Task: estimate the r2SCAN result for Mg substituting for Ga (site 1 of 2) in Ga2AlSb3 [C2221] (12.5% Mg).
Answer: lattice parameter a 6.145 angstrom, cell parameter along the b axis 18.64 angstrom, unit cell dimension c 6.163 angstrom, avg. dopant–NN distance (4 neighbors) 2.758 angstrom and relative change in volume per atom 1.224 %

Q: What does PBEsol give for rock-salt GeC [Fm-3m]?
A: The lattice parameter a is 4.344 angstrom, the density ρ is 6.859 g/cm³, the ⟨dNN⟩ is 2.172 angstrom and the closest atom–atom distance is 2.172 angstrom.

When LaB6 (Pm-3m) is measured, a = 4.145 Å.
Q: What does PBEsol give for LaB6 [Pm-3m]?
A: The lattice parameter a is 4.130 angstrom.

Task: estimate the PBEsol result for GaBP2 [R3m].
Answer: lattice parameter a 3.509 angstrom and unit cell dimension c 17.58 angstrom

Q: What does PBE+D3(BJ) give for the point defect Si(Ga) (site 4 of 4) in Ga4Te2SeS [P3m1] (1 in 16)?
A: The lattice parameter a is 3.897 angstrom, the unit cell dimension c is 16.13 angstrom, the avg. dopant–NN distance (4 neighbors) is 2.544 angstrom and the relative change in volume per atom is -0.281 %.

Task: estimate the PBE result for Sn2GeSi [Cm].
Answer: lattice parameter a 7.520 angstrom, cell parameter along the b axis 4.343 angstrom, unit cell dimension c 7.521 angstrom, density ρ 4.849 g/cm³, ⟨dNN⟩ 2.646 angstrom and mean bond length at the Ge site for 4-fold coordination 2.674 angstrom

As measured, BN (P63mc) has a = 2.55 Å (wurtzite, 300 K).
Q: What does PBEsol give for w-BN [P63mc]?
A: The lattice parameter a is 2.541 angstrom and the unit cell dimension c is 4.203 angstrom.

In experiments on HfO2 (tetragonal, P42/nmc), the density is 10 g/cm³.
Task: estimate the r2SCAN result for cotunnite HfO2 [Pnma].
Answer: lattice parameter a 5.518 angstrom, cell parameter along the b axis 3.300 angstrom, unit cell dimension c 6.439 angstrom, density ρ 11.92 g/cm³, ⟨dNN⟩ 2.128 angstrom and closest atom–atom distance 2.119 angstrom

Q: What does PBEsol give for Pd substituting for Cu in CuGaTe2 [R3m] (1 in 7)?
A: The lattice parameter a is 4.248 angstrom, the unit cell dimension c is 20.78 angstrom, the avg. dopant–NN distance (4 neighbors) is 2.582 angstrom and the relative change in volume per atom is 0.563 %.

Q: What does PBEsol give for Sc substituting for Hf (site 1 of 2) in Hf3ZrO8 [Pmm2] (1 in 6)?
A: The lattice parameter a is 3.579 angstrom, the cell parameter along the b axis is 7.172 angstrom, the unit cell dimension c is 5.130 angstrom, the avg. dopant–NN distance (4 neighbors) is 2.086 angstrom and the relative change in volume per atom is -0.132 %.

In the lab, unstrained BaMg2Bi2 (P-3m1) shows a = 4.86, c = 8.22 Å (diffraction).
Q: What does PBE give for BaMg2Bi2 [P-3m1] (under +1.5% of biaxial strain in the (0001) plane)?
A: The lattice parameter a is 4.993 angstrom and the unit cell dimension c is 8.261 angstrom.

Task: estimate the PBE result for the point defect F(N) in TiZrN2 [R-3m] (1 in 14).
Answer: lattice parameter a 3.149 angstrom, unit cell dimension c 15.44 angstrom, avg. dopant–NN distance (6 neighbors) 2.410 angstrom and relative change in volume per atom 1.451 %